Calculated properties

1. C<sub>4</sub>MoNbSi<sub>2</sub> [P3m1, #156], P3m1 order with 10% unlike pairs: DFT (PBEsol) atomic volume 11.8 Å³/atom
2. LuOSi [R-3m, #166]: DFT (LDA) computed band gap 0.57 eV
3. Ta4Ni3 [P6/mmm]: MACE-MPA-0 (machine-learned potential) polycrystalline shear modulus in the Voigt-Reuss-Hill approximation 88.29 GPa, VRH Young's modulus 232.9 GPa, C<sub>11</sub> 341.8 GPa, C<sub>12</sub> 158.1 GPa, C<sub>13</sub> 136.5 GPa, C<sub>33</sub> 381.4 GPa
4. Au<sub>4</sub>Nb<sub>3</sub> [I4/mmm, #139]: DFT (r2SCAN) average DOS within approximately ±0.2 eV of the Fermi level 0.720 states/eV per atom
5. B<sub>2</sub>S<sub>4</sub>Sr [R-3, #148]: hybrid DFT (HSE06) atomic volume 22.9 Å³/atom [expt.: volume 21.93 Å³/atom (diffraction)]
6. Cl<sub>3</sub>GeH<sub>4</sub>N [R3, #146], on the lattice of H4SnNCl3: r2SCAN+rVV10 C<sub>33</sub> 7.25 GPa, C<sub>44</sub> 6.48 GPa, VRH Poisson's ratio 0.218, polycrystalline longitudinal elastic wave velocity v<sub>l</sub> 2.566 km/s, isotropic aggregate V<sub>S</sub> 1.541 km/s, Debye temperature from elastic constants 189.7 K
7. rosiaite (lead metaantimonate): DFT (r2SCAN) a 5.318 Å, c lattice constant 5.405 Å, density ρ 6.857 g/cm3, mean NN distance 2.062 Å, minimum first-shell distance around Sb 1.998 Å, d<sub>max</sub> from Sb to its first coordination shell 1.998 Å [expt.: a = 5.298, c = 5.375 Å (hexagonal, X-ray diffraction)]
8. Li2CdTl [F-43m]: DFT (r2SCAN) lowest zone-center optical phonon frequency (negative if imaginary) 106.5 cm^-1
9. HfClI3 [P63mc]: rev-vdW-DF2 computed band gap 2.83 eV
10. Ti3Pt2NiSi3 [P3m1], +2% uniaxial strain along [11-20], other dimensions held: DFT (PBEsol) computed band gap 0.86 eV
11. double perovskite Ba<sub>2</sub>MgO<sub>6</sub>U, +3% biaxial strain in the (111) plane, other dimensions held: DFT (r2SCAN) computed minimum vertical band gap 2.276 eV
12. MoNb<sub>6</sub>Rh [Pmmm, #47]: MACE-MPA-0 (machine-learned potential) (remark: without LO-TO splitting) top zone-centre optical mode 233 cm^-1